DFT results

Calculations on C14 SrMg₂ (compare: elements) with BEEF-vdW yield a formation energy calculated with the BEEF-vdW functional of -0.112 eV atom⁻¹ and a formation energy uncertainty from the BEEF-vdW ensemble of 0.034 eV atom⁻¹. As measured, SrMg2 (P63/mmc) has a formation enthalpy of -21.4 kJ/mol.